DFT results

When Zr (P63/mmc) is measured, the volume is 23.28 Å³/atom (diffraction).
Task: estimate the MEAM (force field) result for α-Zr.
Answer: volume 23.2 Å³ per atom